Volume, by material and method

BaHoFe2O5 (P4/mmm)
- measured: 12.95 Å³/atom (diffraction)
- calculated, PBEsol: 12.17 Å³/atom
- calculated, r2SCAN: 12.58 Å³/atom
- calculated, PBE: 12.8 Å³/atom

defect pyrochlore RbFe2F6
- measured: 14.78 Å³/atom (296 K, diffraction)
- calculated, r2SCAN: 14.53 Å³/atom
- calculated, r2SCAN+U: 14.71 Å³/atom

CaNiVO(PO4)2 (Pnma)
- measured: 11.89 Å³/atom (diffraction)
- calculated, r2SCAN+U: 11.85 Å³/atom

olivine-type Li2ZnBr4
- measured: 24.79 Å³/atom (diffraction)
- calculated, r2SCAN: 24.75 Å³/atom
- calculated, r2SCAN+rVV10: 23.98 Å³/atom